Computed values

When ScIn2BN4 (#160) is calculated with rev-vdW-DF2, the calculated bandgap is 0.66 eV.
We ran r²SCAN on Au5Al (#59) and found that its calculated bandgap is 0.00 eV.
When Pt2Ni3Sn4 (#156) is calculated with AM05, the calculated bandgap is 0.00 eV.
When WIn2OF5 (#107) (at 3 GPa) is calculated with optPBE-vdW, the calculated bandgap is 0.00 eV.
When YLu2NbO7 (#63) is calculated with r²SCANh, the calculated bandgap is 4.01 eV.
We ran HSE on Li2TlGaSe4 (#39) and found that its calculated bandgap is 1.65 eV.
When V3Si (#82) (at the lattice parameters of Nb3Si) is calculated with GGA-PBEsol, the calculated bandgap is 0.00 eV. As measured, unstrained V3Si (phase not stated) has a band gap of 0 eV (a metal, no gap).
We ran HSE12s on Ag2Se (#63) and found that its calculated bandgap is 1.39 eV. Measurements on Ag2Se (orthorhombic, P212121) find a band gap of 0.15 eV.
We ran PBEsol+DMFT on BaLaNiSbO6 (Cm) and found that its calculated bandgap is 3.31 eV.
When alpha-N (#205) (at 2 GPa) is calculated with HSE06+D3 (remark: doubtful: the pseudopotential, basis or grid may have caused an error), the calculated bandgap is 9.12 eV. As measured, N2 (Pa-3) has an optical gap of 8.5 eV (film, 6 K, VUV absorption).
We ran HSE06@PBE on HfZrO2Se2 (#25) and found that its calculated bandgap is 1.82 eV.
We ran vdW-DF3-opt2 on NbAu2 (#191) (-1.5% (11-20) biaxial strain) and found that its calculated bandgap is 0.00 eV.
When LaHgGa (#194) (at the lattice parameters of LaZnGa) is calculated with r²SCAN+D3(BJ), the calculated bandgap is 0.00 eV.
We ran HSE12s on A15 Ta and found that its calculated bandgap is 0.00 eV. As measured, Ta (Im-3m) has a band gap of 0 eV (a metal, no gap).
When K3SeF (#221) (at the lattice parameters of K3TeF) is calculated with GGA-PBEsol, the calculated bandgap is 1.97 eV.
We ran rVV10 on C2H6Br5SeTa (#36) (at the lattice parameters of C2H6Cl5SeTa) and found that its calculated bandgap is 1.77 eV.
When Xe (#194) (-1.2% (0001) biaxial strain) is calculated with HISS, the calculated bandgap is 7.85 eV. As measured, unstrained Xe (solid) has a band gap of 9.28 eV (Wannier exciton series limit, exciton absorption spectra).
When Cd4SnO5 (#79) (at the lattice parameters of Cd4ZnO5) is calculated with HSE, the calculated bandgap is 1.62 eV.
When HfCrIr6 (#123) (at the lattice parameters of HfCrPt6) is calculated with r²SCAN-L, the calculated bandgap is 0.00 eV.
We ran HSE on AgPbOBr (#129) (at 4 GPa) and found that its calculated bandgap is 1.56 eV.
We ran HSE on C38-type MnAlGe (under biaxial strain of -2.25% in the (001) plane, other dimensions fixed) and found that its calculated bandgap is 0.00 eV. Measurements on unstrained MnAlGe (P4/nmm) find a band gap of 0 eV (metallic, no gap).
We ran r²SCAN on Sb5Se4 (#87) and found that its calculated bandgap is 0.00 eV.
We ran r²SCAN on Cs3NbO8 (#121) and found that its calculated bandgap is 3.38 eV.
We ran RS-DDH on C4H5N3Se5 (P-1) and found that its calculated bandgap is 1.82 eV.